Computed values

zinc-blende boron arsenide (-1% uniaxial strain along [001]) was studied in DFT-PBEsol (remark: without LO-TO splitting), where its highest zone-center phonon frequency equals 697 cm⁻¹. Experiment gives unstrained BAs (zinc blende, F-43m) a highest zone-centre phonon of 698 cm⁻¹ (single crystal, 294 K, Raman spectroscopy).

Within N12, Ga4B2As3Sb3 (P3m1) (+1.5% biaxial strain in the (0001) plane, other dimensions held) (remark: without LO-TO splitting) is found to have a highest zone-center phonon frequency of 625 cm⁻¹.

rhombohedral TaSe2 (tantalum diselenide) (R-3m) was studied in HSE06+D3(BJ) (remark: without LO-TO splitting), where its highest zone-center phonon frequency equals 290 cm⁻¹.

orthorhombic Cu2O3Si (Cmc2_1) (-1.6% biaxial strain in the (100) plane) was studied in rVV10 (remark: without LO-TO splitting), where its highest zone-center phonon frequency equals 1098 cm⁻¹.

Within DFT-r2SCAN, rhombohedral Al4AsBSb4 (R3m) (remark: without LO-TO splitting) is found to have a highest zone-center phonon frequency of 552 cm⁻¹.

Within DFT-PBEsol, orthorhombic AlGa2Sb3 (C222) (remark: without LO-TO splitting) is found to have a highest zone-center phonon frequency of 316 cm⁻¹.

MoP2 (C2/m) was studied in DFT-PBEsol (remark: without LO-TO splitting), where its highest zone-center phonon frequency equals 476 cm⁻¹.

Ag2InO4 (I41/a) was studied in SevenNet-0 (machine-learned potential) (remark: without LO-TO splitting), where its highest zone-center phonon frequency equals 545 cm⁻¹.